First-principles data

According to PET-OMat-S (machine-learned potential), fluorite CdF2 (Fm-3m) (-3% uniaxial strain along [110]) has a volume of 14 Å³ per atom. As measured, unstrained CdF2 (Fm-3m) has a volume of 13.03 Å³/atom (diffraction).
At the PBEsol level, ZrHfN<sub>2</sub> (No. 51) shows a volume of 12 Å³ per atom.